We ran r2SCAN meta-GGA on MgZn2O3 in I-4m2 (at 6 GPa) and found that its mean lattice thermal conductivity at 300 K is 33.92 W/(m K), its lattice thermal conductivity across the c axis at 300 K is 37.31 W/(m K) and its mean lattice thermal conductivity at 300 K with a single isotope of each element is 36.96 W/(m K).
We ran r2SCAN meta-GGA on cubic LiYC in F-43m, no. 216 and found that its mean lattice thermal conductivity at 300 K is 32.40 W/(m K) and its mean lattice thermal conductivity at 300 K with a single isotope of each element is 32.90 W/(m K).
When rhombohedral NaBiSeTe in R3m, no. 160 is calculated with r2SCAN meta-GGA, the mean lattice thermal conductivity at 300 K is 1.117 W/(m K), the lattice thermal conductivity across the c axis at 300 K is 1.346 W/(m K), the lattice thermal conductivity along the c axis at 300 K is 0.658 W/(m K) and the mean lattice thermal conductivity at 300 K with a single isotope of each element is 1.119 W/(m K).
We ran PET-OMat-S+D3(BJ) (machine-learned potential) on GaS in R-3m (-1.5% uniaxial strain along [0001]) and found that its mean lattice thermal conductivity at 300 K is 18.86 W/(m K), its lattice thermal conductivity across the c axis at 300 K is 26.33 W/(m K), its lattice thermal conductivity along the c axis at 300 K is 3.910 W/(m K) and its mean lattice thermal conductivity at 300 K with a single isotope of each element is 19.70 W/(m K). In the lab, unstrained GaS (P63/mmc) shows a thermal conductivity of 10 W/(m K) (single crystal, in the basal plane, 295 K, steady-state heat flow).
We ran PET-OMat-S (machine-learned potential) on tetragonal HfZrSi2O8 in I-4, no. 82 (+1.2% equibiaxial strain in (001)) and found that its mean lattice thermal conductivity at 300 K is 9.703 W/(m K), its lattice thermal conductivity across the c axis at 300 K is 11.29 W/(m K), its lattice thermal conductivity along the c axis at 300 K is 6.535 W/(m K) and its mean lattice thermal conductivity at 300 K with a single isotope of each element is 9.785 W/(m K).
When AlB2N3 in P3m1 (+1% biaxial strain in the (11-20) plane) is calculated with PET-OMAD-S (machine-learned potential), the mean lattice thermal conductivity at 300 K is 98.54 W/(m K), the lattice thermal conductivity across the c axis at 300 K is 116.6 W/(m K), the lattice thermal conductivity along the c axis at 300 K is 62.47 W/(m K) and the mean lattice thermal conductivity at 300 K with a single isotope of each element is 105.0 W/(m K).
We ran DFT (PBEsol) on tetragonal AgTlGeSe4 in I-4, no. 82 (remark: doubtful) and found that its mean lattice thermal conductivity at 300 K is 1.825 W/(m K), its lattice thermal conductivity across the c axis at 300 K is 1.890 W/(m K), its lattice thermal conductivity along the c axis at 300 K is 1.695 W/(m K) and its mean lattice thermal conductivity at 300 K with a single isotope of each element is 1.837 W/(m K).
We ran PET-OMat-S (machine-learned potential) on tetragonal BeCN2 in I-42d, no. 122 (pressure: 12 GPa) and found that its mean lattice thermal conductivity at 300 K is 27.90 W/(m K), its lattice thermal conductivity across the c axis at 300 K is 22.02 W/(m K), its lattice thermal conductivity along the c axis at 300 K is 39.67 W/(m K) and its mean lattice thermal conductivity at 300 K with a single isotope of each element is 27.95 W/(m K).